Crystal, Symmetry, System, Method, Remark, Result, experimental value
HfIr2Si2, I4/mmm, lattice parameters set to HfNi2Si2 values, r2SCAN+rVV10, -, density of states within about 0.2 eV of the Fermi level 0.255 states/eV per atom, -
Al4Sb3As, P-43m, -, PET-OMat-S+D3(BJ) (machine-learned potential), -, bulk modulus 58 GPa, -
L10 TaIr, -, -, MS2, -, density of states within about 0.2 eV of the Fermi level 0.715 states/eV per atom; mean Fermi velocity 6.529 10⁵ m/s, -
Fe2Co, I4/mmm, external pressure of 16 GPa, r²SCAN, -, lattice constant a 2.770 Å; lattice constant c 8.393 Å; density 8.802 g/cm³; mean distance to the nearest neighbour 2.394 Å; shortest distance from Co to its first shell of neighbours 2.394 Å; longest distance from Co to its first shell of neighbours 2.394 Å, -
Sn3TaSe6Te2, P2/m, -, r²SCAN, -, density of states within about 0.4 eV of the Fermi level 0.223 states/eV per atom, -
Sc3Zn2Ga, P4/mmm, -, r²SCAN, -, energy of formation -0.51 eV per atom, -
Na2Cu2SeTe, P-6m2, -, HSE, -, calculated band gap 0.68 eV, -
CdI2-type SiS2, P-3m1, -1.5% (0001) biaxial strain, HSE06+D3, -, lattice constant a 3.208 Å; lattice constant c 5.995 Å; density 2.865 g/cm³; mean distance to the nearest neighbour 2.271 Å; shortest distance from S to its first shell of neighbours 2.271 Å; longest distance from S to its first shell of neighbours 2.271 Å, "unstrained SiS2 (orthorhombic, Ibam): density 2.04 g/cm³"
AlN, R3m, -, r²SCAN, -, volume 10.4 Å³ per atom, AlN (P63mc): volume 10.43 Å³/atom (diffraction)
LiRuP2O6, R3, -, SevenNet-l3i5 (machine-learned potential), doubtful: it relaxed to a cell whose proportions differ from the given one's by over 8%, elastic constant C11 33.93 GPa; elastic constant C12 9.41 GPa; elastic constant C13 0.64 GPa; elastic constant C33 1.67 GPa; elastic constant C44 0.09 GPa, -
InAlTe3, P2_1/m, under +3.6% shear between [010] and [001], HSE06+D3, -, calculated smallest direct gap 1.291 eV; energy relative to the unstrained cell 0.695 meV/atom; shear stress 0.179 GPa, -
Ga3AlN2Sb2, Cmm2, -, GGA-PBEsol, -, density of states within about 0.2 eV of the Fermi level 0.301 states/eV per atom, -
ZrMo, P4/nmm, -, GGA-PBEsol, -, volume 18.3 Å³ per atom, -
HfSn3O8, P-4m2, -, r²SCAN, -, calculated band gap 2.94 eV, -
ZnCd3S2Te2, Cm, -, vdW-DF3-opt1, -, calculated band gap 0.46 eV, -
Hg5S4Te, P3m1, -, TM, doubtful: it includes the strain energy of another functional's geometry, energy of formation -0.08 eV per atom, -
In5AlN6, P31m, -, HSE, -, volume 14.5 Å³ per atom, -
RhIr2Al3, P4/mmm, -, GGA-PBEsol, -, bulk modulus 236 GPa, -
ScTiInAl, I4/mmm, -, r2SCAN+SOC, -, calculated band gap 0.00 eV, -
Pb2ScNbO6, P4/mmm, -, GGA-PBEsol, without LO-TO splitting, top optical phonon 744 cm⁻¹, -
TiVAl6, P4/mmm, -, GGA-PBEsol, -, resistivity from phonons at 300 K (in the basal plane) 17.90 μΩ cm; resistivity from phonons at 300 K (along c) 24.57 μΩ cm; electron-phonon coupling constant λ 0.104; electrons' mean free path at 300 K 14.68 nm, -
CaMgSb, I4/mmm, -, r²SCAN, -, lattice constant a 4.462 Å; lattice constant c 16.14 Å; density 3.849 g/cm³; mean distance to the nearest neighbour 3.124 Å, -
KRbNaBiF6, F-43m, -, HSE, -, calculated band gap 6.28 eV, -
Pt2NiSi6, P-3m1, -, GGA-PBEsol, -, volume 15.0 Å³ per atom, -
SnPbGe4, Imm2, -, vdW-DF-cx, -, volume 28.5 Å³ per atom, -
Ba2HgSOBr2, Cm, -, HISS+SOC, doubtful: the cell and its end members may not have kept one structure, energy of mixing from Ba2HgO2Br2 and Ba2HgS2Br2 in the C2/m structure 45.92 meV/atom, -
Ni3Sn-type LaAl3, -, -, MS2, doubtful: it includes the strain energy of another functional's geometry, energy of formation -0.47 eV per atom, "formation enthalpy -176 kJ/mol (powder, direct calorimetry)"
TaNbCSe2, P3m1, -, PBEsol+DMFT, -, largest lasting moment of a d shell in the paramagnet 0.000 μB; largest instantaneous moment of a d shell 1.672 μB; mass enhancement of the quasiparticles 1.029, -
cristobalite-type AlPO4, I-4, uniaxial strain ∥ [100]: +2.25%, HSE, -, "calculated smallest direct gap 7.418 eV; energy relative to the unstrained cell 0.968 meV/atom; uniaxial stress, positive in tension 1.311 GPa", -
YSc2Ga2N5, R-3m, -, GGA-PBEsol, doubtful, mean lattice thermal conductivity at 300 K 5.256 W/(m K); lattice thermal conductivity along the c axis at 300 K 3.280 W/(m K); mean lattice thermal conductivity at 300 K with a single isotope of each element 5.273 W/(m K), -
Hf2CoPdGe2, P3m1, -, r2SCAN+rVV10, -, energy of formation -0.68 eV per atom, -
Sn2TaNbO7, Cm, "+3% uniaxial deformation along [001], cell otherwise fixed", mBEEF, -, calculated band gap 2.11 eV, -